Calculated properties

r²SCAN predicts that a neutral Ga vacancy in GaAlAsSb in P-4m2 (32-atom cell) has an average outward movement of the atoms coordinating the defect site of -0.223 Å and a greatest distance moved by any host atom of 0.335 Å.
HSE06 predicts that the (110) face of Al3Ag7 in Pmm2 (film 7.1 angstroms in thickness) (remark: doubtful) has an electronic density of states near the Fermi level (within about 0.2 eV) of 0.366 states/eV per atom.
r²SCAN gives Ti2W2CN in I-4m2 a calculated band-gap energy of 0.00 eV.
Experiment gives FeCoSi (Pnma) a = 4.942, b = 3.776, c = 7.172 Å (powder, Guinier X-ray diffraction, on the paper's own axes). r²SCAN predicts that FeCoSi in Pnma has a unit-cell parameter a of 4.859 Å, a length of lattice vector b of 3.822 Å, a c lattice constant of 7.127 Å, a theoretical density of 7.170 g/cm^3, a nearest-neighbor distance averaged over all atoms of 2.345 Å and a Si–neighbour distance averaged over the 10 closest atoms of 2.452 Å.
PBEsol predicts that the (10-11) face of Al4Pt2Ru in R-3m (film 10.8 angstroms in thickness) has an E_vac − EF of 4.42 eV.
LDA gives Al2Cu2Ni in R3m an electronic density of states near the Fermi level (within about 0.4 eV) of 0.494 states/eV per atom.
r²SCAN gives a neutral Te-on-Pb antisite (site 1 of 4) in Pb8S4Se3Te in P-1 (32-atom cell, from the pure elements) a defect formation enthalpy ΔHf of 2.24 eV.
PBEsol predicts that a substitutional titanium impurity at the barium site in cubic perovskite MoBaO3 (substituted fraction x = 1/8) (remark: doubtful: the cell's symmetry or starting geometry may have kept it from a lower structure) has an electronic density of states near the Fermi level (within about 0.4 eV) of 0.402 states/eV per atom, a spin polarization around the Fermi energy of 10.96 %, a cell spin magnetic moment of 2.047 μ_B and a maximum site-projected spin moment of 1.750 μ_B.
PBEsol predicts that neutral antisite iridium on the titanium sublattice (next to 5 Ir and 7 Ti) in Ir3Ti4 in P63/m (28-atom supercell) has an electronic density of states near the Fermi level (within about 0.4 eV) of 0.695 states/eV per atom.
AM05 gives Hg3Cd2Se2Te3 in Cm a calculated band-gap energy of 0.00 eV.
HSE06 gives Ni2CoTi2Si4 in P3m1 an electronic density of states near the Fermi level (within about 0.4 eV) of 0.226 states/eV per atom.
HSE06 gives Sn substituting for P (next to 4 Ga) in Ga2Al4N3P3 in P3m1 (1 in 12) (remark: doubtful: it includes the strain energy of another functional's geometry) a ΔE_sub of 2.99 eV.
r²SCAN predicts that a film, in (311) orientation, of Al3Yb (≈8 Å thick, Al → Pb substitution at the outermost Al sites) has an electronic density of states near the Fermi level (within about 0.2 eV) of 1.015 states/eV per atom.
r²SCAN gives Al4Co5Cr in P4/mmm an electronic density of states near the Fermi level (within about 0.2 eV) of 0.387 states/eV per atom, a spin polarization around the Fermi energy of 62.92 % and a maximum site-projected spin moment of 1.637 μ_B.
rVV10 predicts that TiBr2I in Ama2 has a unit-cell parameter a of 6.089 Å, a length of lattice vector b of 6.628 Å and a c lattice constant of 12.11 Å.
r²SCAN predicts that Ge substituting for Al (7-fold site) in Mg3Ag2Al7 in R-3m (1 in 28) has a mean distance between the dopant and its 7 nearest neighbours of 2.735 Å.